* InHgTeI in No. 156, biaxial ε∥ = -1.6%, (0001) plane: DD-RSH-CAM computed energy gap 2.03 eV
* Cu-Ir compound Cu3Ir4 in No. 139: PBEsol+DMFT largest paramagnetic-state d-shell local moment at long times 0.011 μB, maximum equal-time d-shell moment 0.390 μB, quasiparticle mass enhancement 1.001
* Pb2ScTaO6 (lead scandium tantalum oxide) in No. 123: DFT-PBEsol (remark: doubtful) directional harmonic mean hole mass ⟨1/mh*⟩⁻¹ 0.487 m₀
* Pb2MgSnS4 (lead magnesium tin sulfide) in No. 25: DFT (r2SCAN) computed energy gap 0.00 eV
* Ag4Y4Se3STe4 in No. 6, shear strain of +3.6% between the [001] and [010] directions: DFT (r2SCAN) computed smallest valence-to-conduction band gap at the same k-point 1.928 eV
* La2PdAs2 (lanthanum palladium arsenide) in No. 194, under 1.5 GPa: DFT (r2SCAN) cell length a 4.379 Å, lattice parameter c 15.04 Å, theoretical density 7.105 g/cm^3, mean nearest-neighbour distance 2.864 Å, minimum first-shell coordination distance d_min of Pd 2.528 Å, maximum first-shell bond length around palladium 2.528 Å
* Na2RuBr6 (sodium ruthenium bromide) in No. 148: rev-vdW-DF2 maximum spin magnetic moment on a single atom 1.348 μB
* MgTe in Fm-3m, +0.5% uniaxial strain along [001]: hybrid DFT (HSE06) mean atomic volume 26.1 Å^3/atom; vs expt.: unstrained MgTe (P63mc): volume = 32.42 Å³/atom (diffraction)
* Li2MgNi3H9 (lithium magnesium nickel hydride) in No. 164, biaxial ε∥ = +1.5%, (0001) plane: PET-OMat-S (machine-learned potential) total energy per atom referenced to zero strain 1.699 meV/atom, mean in-plane stress (negative in compression) 2.619 GPa
* MgVF6 (magnesium vanadium fluoride) in No. 123, 67% unlike-species pairs, P4/mmm ordering: DFT (r2SCAN) mean atomic volume 13.9 Å^3/atom
* C9H5N in P-1, at 3 GPa: r²SCAN+D3(BJ) maximum first-shell bond length around hydrogen 1.083 Å, volume change -15.66 %
* PuNTe in No. 129: HSE06+D3(BJ) magnetic moment 1.16 μ_B/atom
* Mn-Au-Sn compound MnAu2Sn in No. 225: DFT (r2SCAN) mean atomic volume 18.7 Å^3/atom
* CdB2O4 in No. 87: MACE-MPA-0 (machine-learned potential) minimum optical phonon frequency ω_min at the Γ point (imaginary modes negative) 85.99 cm^-1
* TiGe in Cmmm: SCAN+rVV10 density of states within about 0.2 eV of the Fermi energy 0.483 states/eV per atom, Fermi-surface average of vF 4.038 10⁵ m/s
* L10 NiFe in No. 123, +2.4% [001] uniaxial strain: PBEsol+SOC density of states within about 0.2 eV of the Fermi energy 0.652 states/eV per atom, maximum spin magnetic moment on a single atom 2.532 μB, largest absolute orbital contribution to an atom's magnetic moment 0.051 μB; vs expt.: unstrained Fe0.5Ni0.5 (alloy, Fm-3m): ordered moment = 2.54 μB (single crystal, for Fe, 300 K, disordered, neutron scattering)
* mu-Co7Nb6: DFT-PBEsol magnetic moment 0.08 μ_B/atom
* Sr3Nb2O8 (strontium niobium oxide) in No. 166: hybrid DFT (HSE06) electron effective mass m* 0.44 m₀
* Ni-Zn compound Ni8Zn in No. 139, -1% [110] uniaxial strain: SOGGA density of states within about 0.2 eV of the Fermi energy 1.567 states/eV per atom, electron spin polarization in an energy window around EF -69.46 %, maximum spin magnetic moment on a single atom 0.493 μB
* SrLa2PbO6 (strontium lanthanum lead oxide) in No. 148, using the CaLa2PbO6 cell parameters: hybrid DFT (HSE06) mean nearest-neighbour distance 2.195 Å, mean distance between the strontium site and the 6 closest atoms 2.400 Å
* Sn3Ge3Cl16 in No. 1, +4.5% [100] uniaxial strain: rVV10 mean atomic volume 26.5 Å^3/atom
* Ba2TiSnO6 (barium titanium tin oxide) in No. 225, biaxial ε∥ = -1.5%, (001) plane: AM05 total energy per atom referenced to zero strain 6.362 meV/atom, mean in-plane stress (negative in compression) -5.274 GPa
* ZnAsP in P3m1: TM density of states within about 0.2 eV of the Fermi energy 0.314 states/eV per atom, Fermi-surface average of vF 9.234 10⁵ m/s
* IrPt5 in C2/m, at 4 GPa: DFT (r2SCAN) cell length a 9.146 Å, b 2.765 Å, lattice parameter c 7.814 Å, theoretical density 21.68 g/cm^3, mean nearest-neighbour distance 2.730 Å, minimum first-shell coordination distance d_min of Pt 2.716 Å
* EuCu2Si2 in I4/mmm, at 16 GPa: PBEsol+SOC magnetic moment 1.30 μ_B/atom
* V3Ru2 in P4/mmm, +1% biaxial strain in the (110) plane: SevenNet-0 (machine-learned potential) mean atomic volume 13.7 Å^3/atom
* Ga2In2SSe5 in No. 8: MS1 (remark: doubtful) electron effective mass m* 0.30 m₀
* TiPtNi2Si4 in Pm, -2% uniaxial strain along [001]: DFT (r2SCAN) maximum first-shell bond length around silicon 2.657 Å, mean ε_trans 0.739 %
* PbGeTe6 in No. 123, biaxial ε∥ = +2.4%, (110) plane: TM density of states within about 0.2 eV of the Fermi energy 0.406 states/eV per atom
* Hg3MgS4 (mercury magnesium sulfide) in No. 38: DFT (r2SCAN) formation energy per atom -0.55 eV per atom
* W3Cr2 in P4/mmm: DFT (r2SCAN) cell length a 3.047 Å, lattice parameter c 15.24 Å, theoretical density 15.38 g/cm^3, mean nearest-neighbour distance 2.628 Å
* BaSrPBr in R3m: DFT-PBEsol formation energy per atom -1.64 eV per atom